| Crystal | Symmetry | System | Method | Calculated bandgap energy [eV] | experiment |
|---|---|---|---|---|---|
| Sn₂MoHfS₈ | C2/m | (010) biaxial strain, ε = +1.5% | HSE06 hybrid DFT | 0.00 | - |
| gamma-gallium selenide | R3m | - | BEEF-vdW | 0.91 | band gap = 2.1 eV (Photoluminescence) |
| AlIn₃Sc₂N₆ | C2/m | - | HSE06 hybrid DFT | 2.95 | - |
| MgSrAsO₄F | C2/c | - | B1WC | 5.86 | - |